Simulation summary

CaAgSn₃ (I4mm, #107), in the BaAgSn₃ lattice / DFT (r2SCAN) / average DOS within approximately ±0.2 eV of the Fermi level: 0.319 states/eV per atom
hafnium disulfide (R3̄m, #166), under 1 GPa / PET-OMat-S+D3(BJ) (machine-learned potential) (remark: without LO-TO splitting) / highest-frequency Γ mode without LO–TO splitting: 340 cm-1; vs experimental value: HfS2 (1T, P-3m1) at ambient pressure: highest zone-centre phonon 340.2 cm⁻¹ (300 K, Raman scattering)